Simulation summary

With r2SCAN, we obtain for the (10-10) surface of Sc3AgAl3Ge2 (P-62m) (11.7-Å-thick slab) a near-Fermi-level density of states (DOS, window half-width ≈ 0.2 eV) of 0.495 states/eV per atom.
With PBEsol, we obtain for scheelite-type YAsO4 a mean atomic volume of 11.6 Å³/atom. Experimentally, YAsO4 (I41/amd) has a volume of 12.40 Å³/atom (diffraction).
With r2SCAN, we obtain for a Be substitutional on Ge (Be_Ge) in rutile GeO2 (1 out of 8) (remark: doubtful: the moment doesn't fit the electron count, so bands are partly filled on this k-mesh) a total spin magnetic moment of the cell of 1.656 μB and a max. atomic spin moment m_s of 0.207 μB.
With r2SCAN, we obtain for HfV6Sn6 (P6/mmm) a lattice parameter along the a axis of 5.415 Å, a lattice parameter c of 9.174 Å, a calculated density of 8.527 g/cc, a mean NN distance of 2.764 Å and a minimum distance between any two atoms of 2.708 Å. In the lab, it shows a = 5.457, c = 9.168 Å (single crystal, 295 K, single-crystal X-ray diffraction).
With optB88-vdW, we obtain for a slab cut parallel to the (110) plane of PtAl (~9 Å thick, outermost Al replaced by Ga) a WF of 4.90 eV.
Calculations on HfPtNiZn (F-43m) with HSE06 yield a formation energy per atom of -0.72 eV/atom.
Calculations on Ga substituting for Si in SiWO5 (C2/c) (1 in 4) with HSE06 yield a calculated largest gap near E_F of 3.551 eV, a calculated ε(lowest unoccupied) − ε(highest occupied) of 0.000 eV, a total spin magnetic moment of the cell of 0.997 μB and a max. atomic spin moment m_s of 0.109 μB.
Calculations on the (100) surface of Li2CN2 (I4/mmm) (5.5 Å film) with r2SCAN yield an ionisation energy of 5.02 eV.
With optB88-vdW, we obtain for an Ag substitutional on Mg (Ag_Mg) in Ba2MgAl2As4 (P-1) (1 out of 4) (remark: doubtful: it includes the strain energy of another functional's geometry) a ΔE_sub of 1.65 eV.
Calculations on the (100) surface of AgAlS2 (Pna2_1) (9.9-Å-thick slab) with HSE06 yield a calculated band-gap energy of 2.93 eV. In experiments on bulk AgAlS2 (I-42d), the band gap is 3.13 eV (single crystal, room-temperature gap).
With r2SCAN, we obtain for ZrHf2S (Cmcm) a formation energy per atom of -0.85 eV/atom.
With HISS, we obtain for a neutral S monovacancy (V_S) (6-fold site) in a sheet of CaBi2S4 (28-atom host supercell) a calculated largest gap near E_F of 1.087 eV and a calculated ε(lowest unoccupied) − ε(highest occupied) of 0.332 eV.
Calculations on CsKLiSb (P2_1/m) with PBEsol yield a direction-averaged hole mass m_h (harmonic mean) of 1.637 mₑ and an energy relative to the composition-weighted average of K2LiSb and Cs2LiSb in their Cmcm forms of -0.242 meV atom⁻¹.
With PET-OMat-S (machine-learned potential), we obtain for MnCo4 (I4/m) a C44 of 140.2 GPa, a polycrystalline Poisson's ratio ν (Hill average) of 0.134, a speed of sound (longitudinal, polycrystalline) of 4.950 km/s, a polycrystalline shear wave velocity of 3.217 km/s and an elastic Debye temperature θ_D of 472.3 K.
With HSE06, we obtain for Rb2CdPb (Cmcm) a calculated band-gap energy of 0.33 eV.
With HISS, we obtain for Lu substituting for Ti (11-fold site) in Ti2Sn (P63/mmc) (1 in 24) (remark: doubtful: the cell isn't fully relaxed) a near-Fermi-level density of states (DOS, window half-width ≈ 0.4 eV) of 0.382 states/eV per atom.